Computed values

triclinic CuAgAl$_2$S$_3$Te (space group P1), P1 ordering, 67% unlike pairs by HSE06 → volume 22.0 Å³/atom
orthorhombic Na$_2$CuSbS$_4$ (space group Amm2) by PET-OMat-S (machine-learned potential) → volume 25.9 Å³/atom
cubic Sc$_3$InO (scandium indium oxide) (space group Pm-3m) by r2SCAN → volume 17.5 Å³/atom
tetragonal InVO$_4$ (indium vanadium oxide) (space group I4$_1$/a) by r2SCAN → volume 11.0 Å³/atom; vs measured: InVO4 (Cmcm): volume = 13.53 Å³/atom (diffraction)
triclinic CF$_5$NS$_2$ (space group P-1), at 3 gigapascals by PET-OMAD-S+D3(BJ) (machine-learned potential) → volume 12.4 Å³/atom; vs measured: CF5NS2 (P-1) at ambient pressure: volume = 15.72 Å³/atom (diffraction)
W2CoIr (space group Pmma), -2.25% biaxial strain in the (010) plane by PBEsol → volume 13.4 Å³/atom
Sr3N2 (space group C2/m) by PBEsol → volume 20.8 Å³/atom
tetragonal W-Fe-Ni compound WFe$_3$Ni$_4$ (space group I4/mmm), at 4 gigapascals by SevenNet-l3i5 (machine-learned potential) → volume 11.5 Å³/atom
hexagonal U-Pt-Sn compound UPtSn (space group P-62m) by PET-OMat-S (machine-learned potential) → volume 22.2 Å³/atom; vs measured: UPtSn (F-43m): volume = 24.14 Å³/atom (diffraction)
hexagonal Y-Ni-Pb compound YNiPb (space group P6$_3$/mmc) by SevenNet-0 (machine-learned potential) → volume 22.2 Å³/atom
tetragonal Zr-Ti-Zn-Ga compound ZrTiZnGa (space group I-4m2) by PET-OMat-S (machine-learned potential) → volume 17.2 Å³/atom
tetragonal V$_4$Fe$_2$NiPtSn$_4$ (space group I-4) by r2SCAN → volume 16.8 Å³/atom
tetragonal MgCdBeZnS$_4$ (space group I-4) by PBEsol → volume 19.8 Å³/atom
tetragonal Ni$_2$Ge (nickel germanide) (space group P4/nmm) by r2SCAN → volume 12.1 Å³/atom
orthorhombic Mn-Pt-Pd-Ni compound Mn$_4$PtPdNi$_2$ (space group Cmmm), at 10 gigapascals by PBEsol → volume 11.4 Å³/atom
tetragonal WGe$_2$ (tungsten germanide) (space group I4/mmm), (110) biaxial strain, ε = +1.2% by HSE12s → volume 15.2 Å³/atom
triclinic C$_{24}$H$_{12}$B$_2$N$_4$S$_4$ (space group P-1), at 1 gigapascals by rVV10 → volume 11.4 Å³/atom; vs measured: C24H12B2N4S4 (P-1) at ambient pressure: volume = 12.65 Å³/atom (173 K, diffraction)
rhombohedral AlB$_4$NP$_4$ (space group R3m), at 20 gigapascals by PET-OMat-S (machine-learned potential) → volume 10.5 Å³/atom
tetragonal Mn$_2$NiGe (manganese nickel germanide) (space group P4/mmm) by r2SCAN (remark: doubtful) → volume 13.3 Å³/atom
orthorhombic Zn$_4$S$_2$SeTe (space group Aem2) by PBEsol (remark: doubtful: it relaxed to a cell whose proportions differ from the given one's by over 8%) → volume 22.0 Å³/atom
MoRu6Co (space group Cmm2) by MACE-MPA-0 (machine-learned potential) → volume 13.8 Å³/atom
Li2MoSe4 (space group Fd-3m) by vdW-DF-C09 → volume 23.0 Å³/atom
rhombohedral In$_7$Te$_{10}$ (indium telluride) (space group R32), (0001) biaxial strain, ε = +0.75% by PBEsol → volume 35.8 Å³/atom; vs measured: unstrained In7Te10 (R32): volume = 35.52 Å³/atom (diffraction)
SrCd2Hg6 (space group Immm) by HSE06 → volume 26.2 Å³/atom